Computed values

With LAK, we obtain for Lu3InC in Pm-3m (+1.6% biaxial strain in the (110) plane) a calculated band gap of 0.0 eV.
Calculations on Ca₃SiO in Imma (under uniaxial strain of +2% in the [100] direction, other dimensions fixed) with HSEsol yield a calculated band gap of 0.5 eV. Experimentally, unstrained Ca3SiO (Imma) has a band gap of 0.87 eV (powder, diffuse reflectance).
With HSE06 hybrid DFT, we obtain for WPt₂Co in Cmcm (at 6 gigapascals) a calculated band gap of 0.0 eV.
With HISS, we obtain for SrMoFeP₂ in I4̄m2 (++− spin pattern) a calculated band gap of 0.0 eV.
Calculations on Cu2TiN2 in P-3m1 with HISS yield a calculated band gap of 0.0 eV.
With HISS, we obtain for Hf2Nb3Te4 in Cm (+3.6% shear strain between [001] and [010]) a calculated band gap of 0.0 eV.
Calculations on Pb2MgCdSn2Se6 in C2 (-1.5% biaxial strain in the (010) plane) with HSE06 hybrid DFT yield a calculated band gap of 0.5 eV.
With HSE06 hybrid DFT, we obtain for B4BiAsSb2 in Amm2 (-0.8% biaxial strain in the (001) plane) a calculated band gap of 1.0 eV.
Calculations on Co₂FeB₂ in P4/mbm with DFT-LDA yield a calculated band gap of 0.0 eV.
With r2SCAN+D3(BJ)-ATM, we obtain for C8H4N2Se2 in P21/c a calculated band gap of 3.0 eV.
With HSE12, we obtain for Sr₂NiTaO₆ in Fm3̄m a calculated band gap of 0.0 eV.
Calculations on Sn₃ZnO₄ in Amm2 with r2SCAN meta-GGA yield a calculated band gap of 1.0 eV.
Calculations on MnFe₂Sn₃ in Cmmm with LAK yield a calculated band gap of 0.0 eV.
Calculations on Mg₇Se₅Te₂ in R3m with DFT (PBEsol) yield a calculated band gap of 1.5 eV.
Calculations on InGa₄AlP₆ in Pmm2 (+3% [001] uniaxial strain) with HSE06 hybrid DFT yield a calculated band gap of 2.1 eV.
Calculations on Ba₂ScSnO₆ in P4/mmm (ordered, space group P4/mmm, 33% unlike pairs) with HSE06 hybrid DFT yield a calculated band gap of 0.0 eV.
With HSE06 hybrid DFT, we obtain for FrRbK₂Cl₄ in P2/m a calculated band gap of 6.0 eV.
With HSE06 hybrid DFT, we obtain for RbScGaF₇ in Amm2 (under uniaxial strain of +2.4% in the [001] direction, other dimensions fixed) a calculated band gap of 7.0 eV.
Calculations on SrPdIrAl₅ in Imm2 with DFT (PBEsol) yield a calculated band gap of 0.0 eV.
With HSE12, we obtain for Ge₂SnSiO₈ in Pmmm (+2% [001] uniaxial strain) a calculated band gap of 4.0 eV.
Calculations on TiHfCr in Imma with HSEsol yield a calculated band gap of 0.0 eV.
Calculations on lead bromide (PbBr₂) in Pnma (keeping the PbCl₂ lattice) with GW (G0W0 from r2SCAN) yield a calculated band gap of 4.0 eV.
With HSE06 hybrid DFT, we obtain for Nb₂MoSe₄Te₂ in P6̄m2 a calculated band gap of 0.0 eV.
Calculations on LiLa₂NbO₆ in P2₁/c with HSE06 hybrid DFT yield a calculated band gap of 5.2 eV.
Calculations on BaCa₂Zn₁₁ in Immm (shear strain of +1.12% between the [001] and [100] directions) with HSE06 hybrid DFT yield a calculated band gap of 0.0 eV.
Calculations on AgCu₃S₂ in R3̄m with HSE06 hybrid DFT yield a calculated band gap of 0.0 eV.
Calculations on LaMnSbO₆ in P312 with AM05 yield a calculated band gap of 1.4 eV.
With rev-vdW-DF2, we obtain for 1T-PtSe2 in P-3m1 (+3.6% shear strain between [1-100] and [11-20]) a calculated band gap of 0.0 eV. In experiments on PtSe2 (1T, P-3m1), the band gap is 0.62 eV (film, bilayer, scanning tunneling spectroscopy).
Calculations on Sr₂CoGe in R3m (+2% [0001] uniaxial strain) with r2SCAN+rVV10 yield a calculated band gap of 0.0 eV.
Calculations on Ni3In in Pm-3m with PBEsol+SOC yield a calculated band gap of 0.0 eV. When Ni3In (P63/mmc) is measured, the band gap is 0 eV (a metal, no gap).
With HSE06 hybrid DFT, we obtain for Bi2Ge3S3Te3 in R3m a calculated band gap of 0.0 eV.
Calculations on mercury tungstate (HgWO₄) in I4₁/a with HSE06 hybrid DFT yield a calculated band gap of 3.5 eV.